{"compound": "GaAlN2", "space_group": "P3m1, No. 156", "system": "P3m1 order with 50% unlike pairs", "method": "DFT (PBE)", "remark": "doubtful: it includes the strain energy of another functional's geometry", "energy relative to the P3m1 order with 33% unlike pairs [meV/atom]": 0.573}
{"compound": "Al3Ga4As7", "space_group": "R3m, No. 160", "method": "DFT-LDA", "hole mass (harmonic mean over directions) [m_e]": 0.131}
{"compound": "2H-CuGaO2", "method": "DFT (PBEsol)", "energy of formation [eV per atom]": -1.41}
{"compound": "SrAl2HfO6", "space_group": "P4/mmm", "method": "DFT (PBEsol)", "volume [Å³ per atom]": 9.9}
{"compound": "YScInN3", "space_group": "P3m1", "method": "PET-OMat-S (machine-learned potential)", "energy of formation [eV per atom]": -1.13}
{"compound": "fcc Ni", "method": "DFT (PBE)", "density of states within about 0.2 eV of the Fermi level [states/eV per atom]": 1.649, "mean Fermi velocity [10⁵ m/s]": 2.867, "spin polarisation near the Fermi level [%]": -79.00, "largest spin moment on one atom [μB]": 0.637, "experimental value": "ordered moment = 0.62 μB (for Ni, neutron scattering)"}
{"compound": "AgIn5S8", "space_group": "F-43m, No. 216", "system": "+2% biaxial strain in the (001) plane, other dimensions held", "method": "PW91", "remark": "doubtful", "density of states within about 0.4 eV of the Fermi level [states/eV per atom]": 0.062}
{"compound": "W2Mo2Se3Te5", "space_group": "P3m1, No. 156", "system": "-2% uniaxial strain along [0001]", "method": "DFT-LDA", "mean electron mass [electron masses]": 0.46}